crystal & symmetry & system & experimental value & functional & remark & volume [Å³/atom] \\
\hline
LuN & Fm-3m & - & volume = 13.53 Å³/atom (diffraction) & r2SCAN+D4 & - & 13.1 \\
TiSeTe & P$\bar{6}$m2 & - & - & optB88-vdW & - & 25.8 \\
GdPt$_2$In$_7$ & I4/mmm & - & - & PBE+U & - & 23.7 \\
W$_4$S$_5$Se$_3$ & Cm & ordered Cm structure with 45% unlike-atom pairs & - & PET-OMat-S+D3(BJ) (machine-learned potential) & - & 18.4 \\
silver & R$\bar{3}$m & +3% strain applied along the [1$\bar{1}$00] axis & unstrained Ag (Fm-3m): volume = 17.05 Å³/atom (293 K, diffraction) & PBEsol & - & 16.8 \\
Co$_2$PdNi$_2$ & R$\bar{3}$m & at 10 gigapascals & - & MACE-MPA-0 (machine-learned potential) & - & 11.5 \\
CdZn$_3$Te$_4$ & P$\bar{4}$3m & - & - & r2SCAN+D3(BJ) & - & 29.6 \\
Ca2PF & R-3m & - & - & PET-MAD-S 1.6 (machine-learned potential) & - & 20.7 \\
Si$_7$Ge & P$\bar{4}$3m & biaxially strained by +2.4% in the (001) plane & - & Tersoff (force field) & - & 20.8 \\
PbMg$_3$S$_4$ & R3m & at 2 gigapascals & - & r2SCAN & - & 24.3 \\
Mg$_2$HgZnO$_4$ & P4mm & ordered P4mm structure with 57% unlike-atom pairs & - & PBE & - & 11.8 \\
CsLiAu2Cl6 & I-4m2 & at 4.5 GPa & - & PBEsol & - & 23.7 \\
TiWN$_2$ & P$\bar{6}$m2 & biaxially strained by -1% in the (0001) plane & - & SevenNet-l3i5 (machine-learned potential) & doubtful: it relaxed to a cell whose proportions differ from the given one's by over 8% & 9.8 \\
BaSrTi2O6 & Cm & +1.5% biaxial strain in the (001) plane & - & PET-OMat-S (machine-learned potential) & - & 13.0 \\
MnP-type FeAs & Pnma & at 5 GPa & FeAs (Pnma) at ambient pressure: volume = 13.81 Å³/atom (diffraction) & CHGNet 0.3.0 (machine-learned potential) & - & 12.9 \\
SnGe$_3$ & P$\bar{4}$m2 & biaxially strained by +1% in the (100) plane & - & LDA & - & 24.9 \\
TiSi$_3$O$_8$ & R$\bar{3}$m & ordered R3m structure with 12% unlike-atom pairs & - & SevenNet-0+D3(BJ) (machine-learned potential) & - & 18.7 \\
MnVC$_2$ & P$\bar{6}$m2 & -2% strain applied along the [0001] axis & - & MACE-MPA-0 (machine-learned potential) & - & 8.6 \\
SbGa$_4$AlN$_6$ & P3m1 & - & - & PBE & - & 12.5 \\
rock salt aluminum phosphide & Fm$\bar{3}$m & - & - & PBEsol+D3 & - & 15.8 \\
MgMn$_2$S$_4$ & Fd$\bar{3}$m & - & - & LDA & - & 16.6 \\
La2O3 & Pbcn & - & La2O3 (Ia-3): volume = 18.62 Å³/atom (diffraction) & PBEsol & - & 16.8 \\
magnesium germanium nitride & P3m1 & - & - & PBE & - & 12.3 \\
Sb$_2$SeTe$_2$ & C2/m & - & Sb2SeTe2 (R-3m): volume = 30.32 Å³/atom (302 K, diffraction) & LDA & - & 29.0 \\
TaW & Imma & - & - & r2SCAN & - & 16.9 \\
MgZnO2 & P-4m2 & -1.2% biaxial strain in the (001) plane & - & PBE & - & 12.2 \\
Sn$_5$S$_3$Te$_2$ & R$\bar{3}$m & - & - & PBEsol & - & 26.4 \\
Sn$_4$S$_5$Se$_3$ & P3m1 & biaxially strained by +1.6% in the (0001) plane & - & PBE+D3(BJ) & - & 24.1 \\
In$_4$AlP$_5$ & R3m & -1% strain applied along the [0001] axis & - & PET-OMat-S+D3(BJ) (machine-learned potential) & - & 24.3 \\
perovskite rubidium manganese fluoride & - & - & - & SevenNet-0 (machine-learned potential) & - & 16.1 \\
zinc blende indium phosphide & - & - & volume = 25.41 Å³/atom (diffraction) & SCAN & - & 25.5 \\
calcium pyrotantalate & Fd$\bar{3}$m & biaxially strained by -0.75% in the (111) plane & unstrained Ca2Ta2O7 (Fd-3m): volume = 12.67 Å³/atom (diffraction) & PBEsol & - & 12.7 \\